formula, space group, case, theory, remark, result, measured
hexagonal TeZr, P-6m2, -, r²SCAN, -, magnetization M 0.00 μ_B/atom, -
EuAgF4, I41/amd, (101) surface, r²SCAN, -, surface formation energy 0.54 J/m², -
ScAu2In, Fm-3m, -, r²SCAN, -, volume 19.1 A^3/atom, volume 18.73 Å³/atom (diffraction)
(1 0 0)-oriented orthorhombic AlCu4Y surface, Cmmm, -, r²SCAN, -, surface formation energy 1.62 J/m², -
monoclinic FeTe3V, P21/m, -, r2SCAN+rVV10, -, formation energy per atom -0.30 eV per atom, -
TmCu3Ni4O12, Im-3, -, "PBEsol+DMFT at 600 K, paramagnetic", 4f moments left out; 4f levels left out, "DFT+DMFT mass enhancement factor 1.90; DMFT electronic specific heat coefficient per formula unit 46.6 mJ/(mol K²); maximum DMFT instantaneous local moment √⟨m_z²⟩ 1.33 μB; max. long-lived local moment m_z (DMFT, PM phase) 0.47 μB; energy gap from paramagnetic DMFT 0.0 eV", -
monoclinic ordered BeSnAs1.5P0.5, C2, -, the RPA on the bulk modulus (on r2SCAN's orbitals), -, RPA bulk modulus 73.6 GPa, -
orthorhombic MgOZr3, Cmcm, -, the RPA on the bulk modulus (on r2SCAN's orbitals), -, RPA bulk modulus 111 GPa, -
(11-22)-oriented hexagonal Ca5Sb3 surface, P63/mcm, -, r2SCAN+rVV10, -, surface formation energy 0.76 J/m², -
(1 0 0)-oriented perovskite BiO3Sr surface, -, -, r²SCAN, -, ionisation energy 3.99 eV, -
orthorhombic CrO4V, Cmmm, -, r2SCAN+U, -, computed E_g (Li-filled) 1.39 eV, -
cubic MgRhSb, F-43m, -, GGA-PBEsol, -, bulk modulus B_0 108 GPa, -